Calculated properties

[PBE0] InAl3P2As2 in Amm2, orthorhombic: calculated band-gap energy = 2.46 eV
[r²SCAN] orthorhombic TiPd martensite, +2.4% biaxial strain parallel to (100), zero out-of-plane strain: calculated band-gap energy = 0.00 eV
[BEEF-vdW] CdZn2S3 in Cc, monoclinic, P = 8 GPa: calculated band-gap energy = 2.02 eV
[HISS] Cu2InGaO4 in P-6m2: calculated band-gap energy = 2.71 eV
[rMS-RPBEl] GaAl2BN4 in I-42m, tetragonal, P = 6 GPa: calculated band-gap energy = 3.34 eV
[HSE] RuC2 in Immm, orthorhombic: calculated band-gap energy = 0.00 eV
[r²SCAN] Na2Pt in Fm-3m: calculated band-gap energy = 0.84 eV
[DFT-LDA] vanadium monosulfide in P-6m2, hexagonal, using the NbS cell parameters: calculated band-gap energy = 0.00 eV
[r²SCAN] MnCuGa in P63/mmc, hexagonal, under biaxial strain of +2.4% in the (11-20) plane: calculated band-gap energy = 0.00 eV
[HSE] Cs6H4IBr in C2/m, monoclinic: calculated band-gap energy = 3.69 eV
[WC] BaCa2P2 in P-3m1, trigonal: calculated band-gap energy = 1.43 eV
[DD-RSH-CAM] 3R-MoSSe, P = 6 GPa: calculated band-gap energy = 0.93 eV [lab value: MoSSe (P3m1): optical gap = 1.68 eV (film, 1 layer, photoluminescence)]